First-principles data

| Crystal | Space group | Method | Remark | Result | experiment |
|---|---|---|---|---|---|
| CuF | F4̄3m, no. 216 | BLYP | - | magnetization M 0.0 μ_B/atom | - |
| Ba2ZnWO6 | Fm-3m | r²SCANh | - | computed band gap E_g 4.3 eV | - |
| Mo₂S₃ | P2₁/m, no. 11 | revTPSS | - | formation energy -0.7 eV/atom | formation enthalpy = -98 kcal/mol (298 K) |
| sulvanite-type Cu₃NbS₄ | - | BLYP | - | formation energy -0.7 eV/atom | - |
| Sc₅Sn₃ | P6₃/mcm, no. 193 | r²SCAN+rVV10, corrected for spin-orbit coupling | - | formation energy -0.8 eV/atom | - |
| cubic Mg₂Si | - | BEEF-vdW | - | V/N 22 Å^3/atom | volume = 21.22 Å³/atom (diffraction) |
| Cd4As2I3 | Pa-3 | vdW-DF3-opt2 | - | cell parameter a 13.061 angstrom | a = 12.993 Å (single crystal, X-ray diffraction) |
| CsTmZnTe3 | Cmcm | r²SCAN+rVV10 | 4f levels left out | computed min. direct gap 1.72 eV | - |
| GdRu2 | P63/mmc | r²SCAN+rVV10 | - | V/N 18 Å^3/atom | - |
| chalcopyrite CuGaTe₂ | I4̄2d, no. 122 | DFT-PBEsol | - | elastic stiffness coefficient c33 79.0 GPa; elastic stiffness coefficient c44 35.8 GPa; elastic stiffness coefficient c66 36.4 GPa | - |
| ZnSb2O6 | P42/mnm | DFT (r2SCAN) | - | atomization energy per atom 4.19 eV/atom | - |
| NdB6 | Pm-3m | DFT (r2SCAN) | - | V/N 10 Å^3/atom | volume = 10.05 Å³/atom (diffraction) |
| t-Na₃S₄Sb | - | r²SCAN0 | - | computed band gap E_g 4.2 eV | - |
| Na₂O₂ | P6̄2m, no. 189 | BEEF-vdW | - | V/N 13 Å^3/atom | volume = 12.48 Å³/atom (diffraction) |
| 2H-SnS2 | P-3m1 | r²SCAN, Reuss's bound, as under hydrostatic pressure | - | compression modulus 12 GPa | bulk modulus = 27.9 GPa |
| montebrasite (AlHLiO₅P) | - | HSEsol | - | computed min. direct gap 8.01 eV | - |